First-principles data

- Nb₂Ru₃Co₃ in P-4m2, tetragonal, +0.5% uniaxial strain along [100]: GGA-PBEsol volume 13 Å³ per atom
- ordered W₀.₇₅Mo₀.₂₅O₂ in P-6m2, hexagonal: rVV10 shear modulus (Hill average) 59.38 GPa, Young's modulus (Hill average) 151.0 GPa, elastic constant C11 491.0 GPa, elastic constant C12 167.6 GPa, elastic constant C13 14.49 GPa
- AuAg₈In₂Sb in Amm2, orthorhombic: MACE-MPA-0 (machine-learned potential) bulk modulus 70 GPa
- cubic perovskite CsCaCl3 in Pm-3m, +3% biaxial strain in the (110) plane: HSEsol theoretical smallest direct gap 6.463 eV
- BiSb₃Se₄Te₂, two-dimensional structure, -1.6% biaxial strain in its plane: HSE06@PBE theoretical smallest direct gap 1.655 eV
- CuAu-ordered GaP₀.₅As₀.₅, +1% biaxial strain in the (100) plane: GGA-PBEsol volume 22 Å³ per atom
- HfZrRe₂Si₂ in Amm2, orthorhombic, -2.25% uniaxial strain along [100]: GGA-PBE density of states within about 0.4 eV of the Fermi level 0.251 states/eV per atom, energy relative to the unstrained cell 6.566 meV/atom, uniaxial stress, positive in tension -5.836 GPa
- Pt2Si3 in P-3m1: LAK (remark: doubtful: it includes the strain energy of another functional's geometry) energy of formation -0.2 eV per atom
- ordered W₀.₂₅Mo₀.₇₅S₂ in Cm, monoclinic: PBE+D3(BJ) bulk modulus 62 GPa
- BiSb in R3m, rhombohedral, +3% uniaxial strain along [0001]: DFT-LDA volume 32 Å³ per atom
- YGa₂ in P6/mmm, hexagonal, -1.5% uniaxial strain along [0001]: r²SCAN (remark: doubtful: two programs disagree under PBEsol) lattice constant a 4.179 Å, shortest distance from Ga to its first shell of neighbours 2.413 Å, longest distance from Ga to its first shell of neighbours 2.413 Å [experiment: unstrained YGa2 (P6/mmm): a = 4.197, c = 4.094 Å (polycrystal, powder X-ray diffraction)]
- W₃Sb₇ in Im-3m, cubic: r²SCAN density 10.44 g/cm³, mean distance to the nearest neighbour 2.816 Å, lattice constant a 9.629 Å, mean distance from the W site to its 9 nearest neighbours 2.849 Å